Calculated properties

formula & space group & case & theory & volume [Å³ per atom] & expt. \\
\hline
SrCd$_3$Ga$_2$ & P6/mmm, #191 & - & MS2 & 23.3 & - \\
sodium oxide (Na$_2$O) & Fd$\bar{3}$m, #227 & +1% equibiaxial strain in (111) & r2SCAN+D3(BJ)-ATM & 40.8 & unstrained Na2O (Fm-3m): volume = 14.25 Å³/atom (diffraction) \\